First-principles data

- trigonal barium disilicide: DFT (r2SCAN) volume per atom 25.5 Å³/atom [measured: volume = 25.20 Å³/atom (diffraction)]
- MgAl2Se4 (R-3m, #166): HSEsol volume per atom 24.1 Å³/atom
- gallium selenide (I4/mcm, #140): r2SCANh volume per atom 23.8 Å³/atom [measured: GaSe (P63/mmc): volume = 24.13 Å³/atom (diffraction)]
- DyTaON2 (Pna21, #33): DFT (r2SCAN) volume per atom 12.3 Å³/atom